Simulation summary

Compound; Space group; System; lab value; Functional; Result
tetragonal LaCrCl2F4; I4/mmm; treated as non-magnetic; -; r2SCAN; "length of lattice vector a 5.941 Å; unit cell dimension c 10.24 Å; ρ 3.104 g/cc; ⟨dNN⟩ 2.046 Å"
ε1-Cu3Ge; Pmmn; -; a = 4.2 Å (on the paper's own axes); r2SCAN; "length of lattice vector a 4.182 Å; lattice parameter b 5.233 Å; unit cell dimension c 4.528 Å; ρ 8.823 g/cc; ⟨dNN⟩ 2.571 Å"
monoclinic In3AlN4; Cm; -; -; r2SCAN; "length of lattice vector a 12.60 Å; lattice parameter b 3.424 Å; unit cell dimension c 5.955 Å; ρ 6.247 g/cc; ⟨dNN⟩ 2.021 Å; lattice parameter β (conventional cell) 117.8 degrees"
orthorhombic LiMgLa2Ru2Si4; C222; (001) biaxial strain, ε = -1.5%; -; r2SCAN; "length of lattice vector a 5.859 Å; lattice parameter b 10.27 Å; unit cell dimension c 6.024 Å; ρ 5.716 g/cc; ⟨dNN⟩ 2.588 Å; shortest Mg–neighbor distance in the first coordination shell 2.531 Å"
monoclinic MgLa2FeO6; C2/m; 6 GPa; -; r2SCAN; "length of lattice vector a 9.318 Å; lattice parameter b 5.373 Å; unit cell dimension c 5.450 Å; ρ 6.780 g/cc; ⟨dNN⟩ 1.986 Å; (V − V0)/V0 -3.170 %"
orthorhombic Sn3Ge2; Imm2; -0.5% [001] uniaxial strain; -; r2SCAN; "length of lattice vector a 4.399 Å; lattice parameter b 22.08 Å; unit cell dimension c 6.157 Å; ρ 5.569 g/cc; ⟨dNN⟩ 2.624 Å; shortest Sn–neighbor distance in the first coordination shell 2.653 Å"
tetragonal ErTi2Ga4; I4/mmm; (001) biaxial strain, ε = +1%; unstrained ErTi2Ga4 (YbMo2Al4 type, I4/mmm): a = 6.706, c = 5.47 Å (powder diffraction), density = 7.32 g/cm³ (X-ray density, powder diffraction); PBEsol; "length of lattice vector a 6.763 Å; ρ 7.422 g/cc; ⟨dNN⟩ 2.700 Å"
trigonal Ir3CuAl6; P3m1; (0001) biaxial strain, ε = -2%; -; r2SCAN; "length of lattice vector a 4.080 Å; unit cell dimension c 10.40 Å; ρ 8.884 g/cc; ⟨dNN⟩ 2.484 Å; shortest Al–neighbor distance in the first coordination shell 2.418 Å; first-shell Al bond distance (max.) 3.106 Å"
cubic TiRuAl2; F-43m; (111) biaxial strain, ε = +0.75%; -; HSE06; "length of lattice vector a 6.113 Å; ρ 5.901 g/cc; ⟨dNN⟩ 2.623 Å; shortest Ti–neighbor distance in the first coordination shell 2.618 Å; first-shell Ti bond distance (max.) 2.656 Å; ε⊥ (normal to the (111) plane) -0.388 %"
monoclinic Ag3P11; Cm; 4.5 GPa; Ag3P11 (monoclinic, Cm) at ambient pressure: density = 3.88 g/cm³ (X-ray density, X-ray diffraction); HSE06; "length of lattice vector a 12.80 Å; lattice parameter b 7.422 Å; unit cell dimension c 6.476 Å; ρ 4.096 g/cc; ⟨dNN⟩ 2.220 Å; shortest Ag–neighbor distance in the first coordination shell 2.430 Å"
triclinic C10H10Cl2CdN6O2; P-1; (001) biaxial strain, ε = +2.4%; -; HSE06+D3; "length of lattice vector a 3.838 Å; lattice parameter b 6.640 Å; unit cell dimension c 14.05 Å; ρ 2.040 g/cc; ⟨dNN⟩ 1.277 Å; shortest H–neighbor distance in the first coordination shell 1.008 Å"
trigonal La6TiNbBi10; P-31m; (0001) biaxial strain, ε = -1%; -; r2SCAN; "length of lattice vector a 9.737 Å; unit cell dimension c 6.533 Å; ρ 9.485 g/cc; ⟨dNN⟩ 3.131 Å; shortest Bi–neighbor distance in the first coordination shell 2.948 Å; first-shell Bi bond distance (max.) 3.549 Å"